Calculated properties

With PBEsol, we obtain for FeCr2S4 [C2/m] (-2.4% biaxial strain in the (001) plane) (remark: without LO-TO splitting) a highest zone-center phonon of 464 cm-1. Experiment gives unstrained FeCr2S4 (cubic spinel, Fd-3m) a highest zone-centre phonon of 380 cm⁻¹ (single crystal, FIR reflectivity). Calculations on Zr2CuB2 [Cmmm, #65] with TM yield a calculated band gap of 0.00 eV. With PBEsol, we obtain for CsLaTe2 [R3m] a formation energy of -1.45 eV/atom. With HSE06, we obtain for InSbO4 [Cmcm, #63] (remark: doubtful: two programs disagree under PBEsol) a calculated band gap of 2.63 eV. With vdW-DF2, we obtain for Ba3SnN [Pm-3m] a density of states within about 0.2 eV of the Fermi level of 1.552 states/eV per atom, a shear modulus (Hill average) of 13.45 GPa, a Young's modulus (Hill average) of 35.36 GPa, an elastic constant C11 of 42.43 GPa, an elastic constant C12 of 26.31 GPa and an elastic constant C44 of 18.97 GPa. With PBEsol, we obtain for SrMg2Hf2O7 [I4/mmm, #139] a volume of 12.4 Å³/atom. Calculations on GeV3C3Sn [Amm2, #38] with HSE06 yield a volume of 14.5 Å³/atom. Calculations on ZnGa2STe2Se [P1, #1] (+1.6% biaxial strain in (100), no Poisson relaxation) with HSE06 yield a calculated smallest direct gap of 1.794 eV. With r2SCAN, we obtain for LiScPtSi [F-43m, #216] ((001) plane strained biaxially by -2%) an energy relative to the unstrained cell of 7.158 meV/atom and a mean in-plane stress, positive in tension of -3.771 GPa. Calculations on Pb3HgSTe3 [R3m] with PET-OMAD-S (machine-learned potential) (remark: without LO-TO splitting) yield a highest zone-center phonon of 175 cm-1. With HSE06, we obtain for SrGaAlS4 [P4/nbm, #125] a calculated smallest direct gap of 4.119 eV and a hole mass (harmonic mean over directions) of 0.858 m_e. Calculations on ordered Cd0.75Hg0.25Te [R3m, #160] (+2.25% axial strain along [1-100] at fixed cross-section) with Stillinger-Weber (force field) (remark: without LO-TO splitting) yield a highest zone-center phonon of 198 cm-1.